C2GeSi7 [R3m] by GFN1-xTB (tight binding) => volume 17.6 Å³/atom
HgBeZn2S4 [R3m] by LDA => electron effective mass 0.16 m_e
K4InIBr4 [I4/m] by HSE06 => calculated band gap 3.36 eV
Ta2Al3Si [Fmmm] by optB88-vdW => lowest optical phonon at the zone centre (negative if imaginary) 73.47 cm⁻¹
Ga3BP3As [Amm2] by PET-OMat-S (machine-learned potential) => lowest optical phonon at the zone centre (negative if imaginary) 69.88 cm⁻¹
SiGe [Amm2] by HSE06 => calculated band gap 0.98 eV [experimental value: Si0.5Ge0.5 (alloy, amorphous): optical gap 1.43 eV (film, hydrogenated a-Si,Ge:H, about 50 at.% Ge, magnetron sputtered, Tauc plot)]
CuVO3 [Cmcm] by LDA (remark: doubtful: it includes the strain energy of another functional's geometry) => formation energy -1.93 eV/atom
Ga2AlBP4 [P3m1], under biaxial strain of +3% in the (10-10) plane by GFN1-xTB (tight binding) (remark: without LO-TO splitting) => highest zone-center phonon 610 cm-1
β-PbO2 [P42/mnm], under biaxial strain of +1.2% in the (100) plane by LDA (remark: without LO-TO splitting) => highest zone-center phonon 632 cm-1 [experimental value: unstrained PbO2 (P42/mnm): highest zone-centre phonon 653 cm⁻¹ (Raman)]
LiZrPdGa [I-4m2] by r2SCAN => density 7.282 g/cm³, mean distance to the nearest neighbour 2.728 Å, mean distance from Pd to its 8 nearest neighbours 2.728 Å
B19 MoPt, uniaxial strain ε = +1% along [001] by r2SCAN => lowest optical phonon at the zone centre (negative if imaginary) 93.43 cm⁻¹
AuIn2Ag2Sb [R-3m] by PET-OMAD-S (machine-learned potential) => shear modulus (Hill average) 8.23 GPa, Young's modulus (Hill average) 23.72 GPa, elastic constant C11 77.21 GPa, elastic constant C12 58.28 GPa, elastic constant C13 63.51 GPa, elastic constant C33 84.84 GPa
Si2S3O [C2] by HSE12s => calculated band gap 4.58 eV
Ta2ZrCN2 [P3m1] by PET-MAD-S 1.6 (machine-learned potential) => bulk modulus 233 GPa
Mg3HfZr2Ni6 [Immm] by PET-OMat-S (machine-learned potential) => formation energy -0.35 eV/atom
Ca2SSe [R3m], at the lattice parameters of Sr2SSe by HSE06 => mean distance to the nearest neighbour 3.054 Å, mean distance from the Ca site to its 6 nearest neighbours 3.089 Å
CGe2Si5 [I-42m] by PBEsol => volume 17.6 Å³/atom
Be2Zn3SSe4 [R3m], at 6 GPa by r2SCAN0 => calculated smallest direct gap 4.357 eV
Sr2Ni2Si5Ge [Amm2], under 6 GPa by r2SCAN+rVV10 => volume 16.3 Å³/atom
MoCo2Al3 [P4/mmm] by PET-OMAD-S (machine-learned potential) => lowest optical phonon at the zone centre (negative if imaginary) 137.5 cm⁻¹
Gd3ScO [Pm-3m], under biaxial strain of +1.2% in the (001) plane by r2SCAN (remark: not the ground state) => density of states within about 0.2 eV of the Fermi level 0.781 states/eV per atom, spin polarisation near the Fermi level 17.38 %, largest spin moment on one atom 7.276 μB, energy relative to the unstrained cell 1.930 meV/atom, mean in-plane stress, positive in tension 1.126 GPa
CaSiSeO6 [P312] by r2SCAN => density 4.083 g/cm³, mean distance to the nearest neighbour 1.850 Å, lattice constant a 4.734 Å, lattice constant c 5.096 Å, mean distance from the Si site to its 6 nearest neighbours 1.783 Å
ScAlN2 [R3m], uniaxial strain ε = +2% along [0001] by PBEsol => lattice constant a 3.235 Å, lattice constant c 16.53 Å, density 3.325 g/cm³, mean distance to the nearest neighbour 1.959 Å, shortest distance from N to its first shell of neighbours 1.915 Å, longest distance from N to its first shell of neighbours 2.155 Å
MnWO4 [P-1] by HSE06 (remark: not the ground state) => magnetic moment 0.83 μB/atom
Ga5PAsSb3 [R3m], under biaxial strain of -0.8% in the (10-10) plane by r2SCAN+D3(BJ)-ATM+SOC => calculated band gap 0.00 eV
AgHg2GaSe2S2 [Fmm2] by LDA => shear modulus (Hill average) 17.70 GPa, Young's modulus (Hill average) 48.73 GPa, highest zone-centre vibration of the computed cell 323.1 cm⁻¹, energy of mixing from AgHg2GaSe4 and AgHg2GaS4 in the I-42m structure 5.191 meV/atom, Poisson's ratio (Hill average) 0.376, longitudinal speed of sound in a polycrystal 3.603 km/s
ScYN2 [P2/m] by r2SCAN => bulk modulus 185 GPa
GaAl5SbAs5 [P3m1], under biaxial strain of -3% in the (0001) plane by HSE06 => calculated smallest direct gap 1.060 eV, energy relative to the unstrained cell 23.00 meV/atom, mean in-plane stress, positive in tension -5.355 GPa
ZnTe [P63mc], at 2 GPa by Stillinger-Weber (force field) => volume 27.4 Å³/atom [experimental value: ZnTe (F-43m) at ambient pressure: volume 28.08 Å³/atom (diffraction)]
TaMnIr2 [P4/mmm] by TASK => magnetic moment 0.85 μB/atom
SnZnSe2 [P63mc] by rVV10 => volume 28.8 Å³/atom
FeN4 [P-1], under biaxial strain of -2% in the (001) plane by r2SCAN => lattice constant a 2.900 Å, lattice constant b 3.672 Å, lattice constant c 3.799 Å, density 5.139 g/cm³, mean distance to the nearest neighbour 1.437 Å, shortest distance from N to its first shell of neighbours 1.312 Å